formula	space group	system	theory	remark	result	experiment
NiTi2Zr(132)	Cmcm, No. 63	treated as non-magnetic	r2SCAN	-	γ_surf 2.20 J m-2	-
GaTa	Cmmm, No. 65	-	r2SCAN	-	heat of formation -0.17 eV atom⁻¹	-
Heusler MnNi2Sb	-	-	r2SCAN	-	highest magnetic moment on any atom 3.86 μ_B; net magnetization 0.92 T; unsigned degree of spin polarisation at E_F 20 %; energy of the lowest non-ferromagnetic order relative to the ferromagnetic state 8 meV per magnetic atom	saturation moment per atom = 0.8175 μB (low-temperature magnetization)
(CH3NH3)2CdBr4	Cmce, No. 64	-	HSE06+D3	-	net spin moment 0.00 μB per atom	-
Ca2Si5N8	Cc, No. 9	-	r2SCAN	-	r2SCAN phonon thermal conductivity κ_ph in the direction of best heat conduction at 300 K 7.54 W/m-K	-
AgSCN (silver rhodanide)	R3m, No. 160	carriers: holes, per-atom: 0.1	PBEsol	-	superconducting critical temperature T_c at a hole concentration of 0.1 per atom 0.0 K; superconducting transition temperature from anisotropic theory with 0.1 holes per atom 0.0 K; λ at 0.1 holes/atom 0.31; electron-phonon-coupling-weighted log-average phonon energy at a hole concentration of 0.1 per atom 9.1 meV	-
Tl2PbZrSe4	C2/c	(100) surface	r2SCAN+rVV10	-	E_vac − E_VBM 4.23 eV	-
Hg2KCs3F9	P-3m1, No. 164	-	r2SCAN+rVV10, from the Fermi surface	-	directionally averaged Drude plasma energy 0.57 eV	-
IrLa5S4	I4/mmm, No. 139	-	r2SCAN, from the Fermi surface	-	directionally averaged Drude plasma energy 3.12 eV	-
CuMgV2O7	Cc	-	r2SCAN+U	-	bulk modulus 76 GPa	-
LaCuOTe (lanthanum copper oxytelluride)	P4/nmm, No. 129	-	DD-RSH-CAM with spin-orbit coupling	-	calculated bandgap 2.41 eV	band gap = 2.3 eV (ZrCuSiAs type)
TiScAs	I4/mmm, No. 139	-	r2SCAN, for the best-conducting or the mean polarisation	above a zero of ε1 at 1.27 eV that is too damped to count	lowest plasmon energy ħω_p (highest-conductivity or averaged polarization) 17.97 eV	-
rhombohedral C3S	-	-	Boltzmann equation in the hybrid HSE06	-	ratio of coherences' conductivity κ_C to total lattice thermal conductivity at 300 K (Boltzmann equation, HSE06) 21.23 %; highest-to-lowest directional ratio of lattice thermal conductivity κ_l at 300 K obtained by solving the BTE with HSE06 1.11; smallest principal value of the lattice thermal conductivity tensor at 300 K (HSE06) 2.49 W/m-K; HSE06-BTE average phonon linewidth normalized by frequency at 300 K 2.79 %; average κ_L at 300 K (HSE06, BTE) 2.68 W/m-K	-
In4AgBa	Cmcm, No. 63	-	r2SCAN	-	bulk modulus 44 GPa	-
NiMgGe2O6	C2/c, No. 15	-	derived from displacements and Berry phases for the dielectric response (r2SCAN+U)	-	mean polar phonon frequency 324 1/cm	-
AlPd5Mg2(041)	Pbam, No. 55	-	r2SCAN	-	work function φ 4.42 eV	-
Al3Pt4La2	Cmce, No. 64	-	r2SCAN	-	bulk modulus 124 GPa	-
Ni3Si (trinickel silicide)	Pm-3n, No. 223	-	r2SCAN	-	bulk modulus 229 GPa	-
TaI4	C2/m	-	r2SCAN's bands fitted to HSE06's (with spin-orbit coupling)	-	E_g used (HSE06+SOC) 0.75 eV	-
VSc3O6	R-3, No. 148	-	r2SCAN+U	-	volume per atom 11.5 Å^3/atom	-
Bi4MgTe7	P-3m1	(10-12) surface	r2SCAN+rVV10	-	γ_surf 0.47 J m-2	-
ZnLaPO	P4/nmm, No. 129	-	a model fitted to full electron-phonon transport (PBEsol, on bands fitted to HSE06's)	-	peak thermoelectric power factor for electron doping 3.7 μW/(cm K²)	-
Co2Zr4N	Fd-3m, No. 227	-	G0W0 from r2SCAN	-	G0W0 electron lifetime at 2 eV 4.6 fs; G₀W₀ IMFP for 2 eV electrons 1.2 nm; G₀W₀ IMFP for 5 eV electrons 0.4 nm; quasihole lifetime at 2 eV from one-shot GW 3.7 fs; inelastic mean free path (IMFP) of 2 eV holes from G₀W₀ 0.2 nm	-
Tm2Mo3Si4	P21/c	-	r2SCAN	-	heat of formation -0.72 eV atom⁻¹	-
Ba2GdRuO6	Fm-3m	-	r2SCAN	-	net spin moment 0.00 μB per atom	-
Pb3TlSe4	Pm-3m, No. 221	-	r2SCAN+rVV10	-	unscreened plasma frequency along a 2.22 eV; ω_p (E ∥ b) 2.22 eV; plasma frequency ω_p along c 2.22 eV; largest principal plasma frequency 2.22 eV	-
Hf4CO	P2/m, No. 10	-	r2SCAN, intrinsic part, bands filled at 300 K	-	σ_SH (r2SCAN) -230 ħ/e S/cm; collinear spin Hall conductivity from r2SCAN with spins parallel to the spin current 185 ħ/e S/cm	-
Sn2Te3	R-3m	temperature: 300	Boltzmann equation in PET-MAD, on a structure that the potential relaxed and DFT didn't	-	average phonon linewidth-to-frequency ratio at 300 K from the Boltzmann transport equation with a machine-learned interatomic potential 1.40 %; κ_C/(κ_P + κ_C) at 300 K (phonon BTE, ML potential) 1.95 %; fraction of the scattering of heat-carrying phonons arising from four-phonon (4ph) processes at 300 K in a Boltzmann transport calculation with a machine learning interatomic potential (MLIP) 9.3 %; phonon MFP at 50% of cumulative κ_L at 300 K from the Boltzmann transport equation with an MLIP 43.7 nm	-
V-phase AlSc2Si2(210)	-	-	r2SCAN+rVV10	-	work function φ 4.41 eV	-
V3MgCu4KO13	P21/m, No. 11	-	r2SCAN+U	without LO-TO splitting	highest phonon wavenumber at q = 0 (without LO–TO splitting) 962 1/cm	-
Zn3K2O4	C2/c, No. 15	-	r2SCAN	-	density 4.30 g cm⁻³; decomposition energy (negative if stable) -17 meV atom⁻¹; cohesion energy 3.53 eV atom⁻¹	-
Sn2CdBeAs4	I-42m, No. 121	temperature: 300, mass of: Sn, mass: 207.2	Boltzmann equation in r2SCAN+rVV10, with Sn's mass set to 207.2	-	relative coherence contribution to the lattice thermal conductivity at 300 K (BTE, r2SCAN, one element's mass changed) 0.51 %; relative weight of four-phonon processes in the scattering of heat-conducting phonons at 300 K after changing the mass of one atomic species (r2SCAN Boltzmann transport) 14.2 %; mean free path above which phonons carry half of the heat at 300 K (Boltzmann transport equation, r²SCAN, altered mass for one element) 193.8 nm; a-axis lattice thermal conductivity κ_lat at 300 K with mass substitution on one element (r2SCAN, phonon BTE) 14.33 W/m-K; κ_l,b (300 K, BTE, r2SCAN, mass substitution on one element) 14.33 W/m-K; phonon thermal conductivity in the c direction at 300 K from the BTE with r2SCAN force constants and one element assigned a different mass 11.47 W/m-K	-